| Formula | Space group | Case | Functional | Remark | Result | experimental value |
|---|---|---|---|---|---|---|
| ScNbMo₂Fe₂ | Imm2, no. 44 | -1% uniaxial strain along [010] | DFT-PBEsol | - | electronic density of states near the Fermi level (within about 0.2 eV) 1.129 states/eV per atom; E(ε) − E(0) 1.340 meV per atom; uniaxial stress (tension positive) -2.423 GPa | - |
| Dy2O3 | P-3m1 | - | DFT-PBEsol | - | electronic density of states near the Fermi level (within about 0.2 eV) 2.285 states/eV per atom; spin polarisation of the electronic states near the Fermi level -100 %; maximum atom-resolved spin moment 4.827 Bohr magnetons | - |
| CdI2-type palladium ditelluride | - | - | rev-vdW-DF2 | - | electronic density of states near the Fermi level (within about 0.2 eV) 0.509 states/eV per atom; direction-averaged Drude plasma frequency 5.559 eV; unscreened plasma energy in the basal plane 5.725 eV; Drude plasma frequency for light polarized along c 5.211 eV; orientationally averaged ρλ figure of merit 13.14 10⁻¹⁶ Ω m²; resistivity–mean free path product in the basal plane 12.53 10⁻¹⁶ Ω m² | plasma energy = 4.5 eV (roughly, in the basal plane, at a low temperature, from the optical conductivity's spectral weight, on a single crystal), plasma energy = 4.5 eV (in the basal plane, 10 K, infrared reflectivity) |
| lanthanum monoselenide | Fm$\bar{3}$m, no. 225 | using the LaS cell parameters | DFT-PBEsol | - | electronic density of states near the Fermi level (within about 0.2 eV) 0.504 states/eV per atom; ⟨v$_F$⟩ 7.891 10⁵ m/s; direction-averaged Drude plasma frequency 6.099 eV; orientationally averaged ρλ figure of merit 10.96 10⁻¹⁶ Ω m² | - |
| manganese monoselenide | - | freestanding sheet | DFT (LDA) | not the ground state | electronic density of states near the Fermi level (within about 0.2 eV) 0.605 states/eV per atom; spin polarisation of the electronic states near the Fermi level 17.86 %; maximum atom-resolved spin moment 1.362 Bohr magnetons | - |
| PdHg$_2$Zn | Pmm2, no. 25 | - | revPBE | - | electronic density of states near the Fermi level (within about 0.2 eV) 0.364 states/eV per atom; ⟨v$_F$⟩ 8.691 10⁵ m/s | - |
| TaNb$_3$ | Fm$\bar{3}$m, no. 225 | - | DFT-r2SCAN | - | electronic density of states near the Fermi level (within about 0.2 eV) 1.417 states/eV per atom; ⟨v$_F$⟩ 5.457 10⁵ m/s | - |
| Ru$_6$Ge$_2$Si | P$\bar{6}$, no. 174 | -0.5% (0001) biaxial strain | DFT (LDA) | - | electronic density of states near the Fermi level (within about 0.2 eV) 0.812 states/eV per atom; E(ε) − E(0) 0.960 meV per atom; half-trace of the in-plane stress tensor (compression negative) -2.226 GPa | - |